Simulation summary

| formula | space group | system | functional | remark | result | observed |
|---|---|---|---|---|---|---|
| Ga2AlAs3 | Cc | - | PBEsol+D3 | - | mean electron mass 0.09 electron masses | - |
| SrHg | Pm-3m | - | PBEsol | doubtful: it includes the strain energy of another functional's geometry | energy of formation -0.6 eV per atom | - |
| t-tellurium | - | (10-11) slab, t_film = 8.4 Å | PBE+D3(BJ) | - | work function 5.2 eV | Te (P3121): work function = 4.95 eV |
| ordered Sn0.5Ge0.5O2 | P21/c | (010) slab, t_film = 9.4 Å | r2SCAN | doubtful: it includes the strain energy of another functional's geometry | surface energy 1.3 J/m² | - |
| LiCuO | I4/mmm | (100) surface, 8.5 Å film | PBE | - | work function 5.3 eV | - |
| FeB-type titanium monosilicide | Pnma | (001) slab, t_film = 12.5 Å | PBEsol | doubtful: it includes the strain energy of another functional's geometry | surface energy 2.7 J/m² | - |
| zinc-blende SiGe | F-43m | - | r2SCAN | - | volume 21 Å³ per atom | - |
| fluorite-type nickel disilicide | - | (111) slab, t_film = 18.7 Å | LDA | - | density of states within about 0.2 eV of the Fermi level 0.308 states/eV per atom | - |
| MgSc2S4 | I41/amd | Pb substituting for Sc, 1 in 8 | MACE-MPA-0 (machine-learned potential) | - | substitution energy 4.5 eV | - |
| ordered Ga0.5Al0.25In0.25As0.25Sb0.75 | Cm | - | PBEsol | - | bulk modulus 52 GPa | - |
| MgSnO2 | Cm | substitutional fluorine impurity at the oxygen site (F_O) (site 5 of 6), 1 out of 16 | r2SCAN+D3(BJ) | - | lattice constant a 11.95 Å; lattice constant b 7.721 Å; lattice constant c 6.057 Å; mean distance from the doped site to its 4 nearest neighbours 2.315 Å; change in volume per atom 1.821 % | - |
| Ag3Pt | Pm-3m | (111) surface, 9.3 Å film | PBEsol | - | work function 4.9 eV | - |
| CaZrO3 | P3m1 | (11-20) surface, 5.3 Å film | LDA | - | ionization potential 5.4 eV | - |
| Ca3CdC4O12 | P-1 | - | r2SCAN | - | density 3.179 g/cm³; mean distance to the nearest neighbour 1.499 Å; lattice constant a 4.449 Å; lattice constant b 6.577 Å; lattice constant c 8.438 Å; mean distance from Ca to its 6 nearest neighbours 2.365 Å | - |
| NaAu2CdGe2 | Imm2 | (100) surface, 4.3 Å film | PBEsol | - | work function 3.2 eV | - |
| InVC2 | R3m | (11-20) slab, t_film = 10.2 Å | PBEsol | - | ionization potential 4.2 eV | - |
| Sc2InN3 | C2/m | (100) slab, t_film = 4.7 Å | PBE | - | work function 3.9 eV | - |
| CdSnI4 | C2/m | - | LDA | - | computed band gap 1.5 eV | - |
| ordered W0.5Mo0.5 | Cmmm | (100) slab, t_film = 11.0 Å | vdW-DF-cx | - | work function 4.2 eV | - |
| Ga5AlP6 | P3m1 | - | PBEsol | - | lattice constant a 3.835 Å; lattice constant c 18.97 Å | - |
| AlGaS2Te | Imm2 | substitutional bismuth impurity at the tellurium site (Bi_Te) (next to 2 Ga), 1 out of 6 | HSE06@PBE | - | computed widest gap near the Fermi level 1.268 eV; computed gap between filled and empty levels 1.268 eV; net spin moment of the cell 1 μB; largest spin moment on one atom 0.281 μB | - |
| WMoSe4 | C2/m | sheet, 1 layer | PBE+D3(BJ) | - | mean distance to the nearest neighbour 2.532 Å; height between the outermost atoms 3.360 Å; lattice constant a 3.284 Å; lattice constant b 5.690 Å | - |
| ordered ZnS0.8Se0.2 | I-4 | neutral selenium-on-sulfur antisite defect (Se_S), 30-atom cell, μi = μi(pure element) | PBE | - | defect formation energy 0.3 eV | - |
| ordered Sn0.5Ge0.5Se | Pmc21 | atomically thin sheet, 2-layer-thick film | PBE | - | computed band gap 0.8 eV | - |